Simulation summary

r2SCAN+rVV10 predicts that the (11-20) surface of KAuF6 (R-3) has an ionization potential (semilocal DFT) of 9.50 eV and an EA (semi-local DFT) of 6.75 eV.

r2SCAN+U gives LiSr8Cu3(AsO4)7(SO4) (P1, #1) an atomic volume of 15.3 Å³ per atom.

r2SCAN meta-GGA gives MgHf3N (Cmcm) a compression modulus of 123 GPa.

r2SCAN meta-GGA gives CaPb3 (Pm-3m, #221) a modulus of rigidity (G) of 19 GPa and a Young modulus of 50 GPa.

DFT (PBEsol) gives the (001) surface of Ir4CuB3 (I4/mcm, #140) a workfunction of 4.28 eV.

r2SCAN meta-GGA gives the (010) surface of La23RuO24(O2)12 (Pm, #6) (remark: perhaps lowered by a distortion) a surface energy γ of 0.96 J/m^2.

r2SCAN meta-GGA gives NdRuGeF (P4/nmm, #129) a modulus of rigidity (G) of 53 GPa and a Young modulus of 138 GPa.

r2SCAN meta-GGA predicts that M-type GdTaO4 (C2/c) has an atomic volume of 12.6 Å³ per atom. Measurements on GdTaO4 (P2/c) find a volume of 12.61 Å³/atom (diffraction).